PBE+D3(BJ) gives Sc2TeSe (space group P3m1, no. 156) ([1-100] axis strained uniaxially by -2.25%) a volume per atom of 23.6 Å³/atom.

revPBE gives K6NbSbSe8 (space group R3, no. 146) (remark: doubtful: it includes the strain energy of another functional's geometry) an E_f of -0.96 eV/atom.

Experimentally, unstrained Mg2P2O7 (C2/m) has a volume of 10.69 Å³/atom (diffraction). MACE-MPA-0 (machine-learned potential) gives beta-magnesium pyrophosphate (space group C2/m, no. 12) (biaxial ε∥ = +1.6%, (001) plane) a volume per atom of 11.2 Å³/atom.

HSE06@PBE predicts that Cd2SnGeO6 (space group R3, no. 146) has a calculated band gap of 3.05 eV.

GGA-PBE gives BaCaSn2O6 (space group P4mm, no. 99) an average electron effective mass of 0.17 m0.

GGA-PBE predicts that In2B2N3P (space group Cm, no. 8) has an E_f of 0.07 eV/atom.

LDA predicts that Cd4Se3Te (space group P3m1, no. 156) (biaxial ε∥ = -1.2%, (0001) plane) has an E_strain of 2.255 meV/atom and an average of the two in-plane principal stresses (tension taken as positive) of -1.041 GPa.

LDA gives Ge7Si3 (space group R3m, no. 160) (external pressure of 1 GPa) a directionally averaged hole effective mass (harmonic mean) of 0.122 m0.

GGA-PBEsol predicts that HfV3O8 (space group Pmmm) has a largest V–ligand distance in the first coordination shell of 1.981 Å.

MACE-MPA-0 (machine-learned potential) gives GeSc2Te4 (space group I-4m2, no. 119) (biaxial ε∥ = +2.4%, (001) plane) a volume per atom of 30.7 Å³/atom.

PET-OMat-S (machine-learned potential) predicts that Sn2CGe (space group R3m, no. 160) has a volume per atom of 22.7 Å³/atom.

r²SCAN predicts that Cd5SeTe4 (space group I4/mmm, no. 139) (external pressure of 4 GPa) has a volume per atom of 25.6 Å³/atom.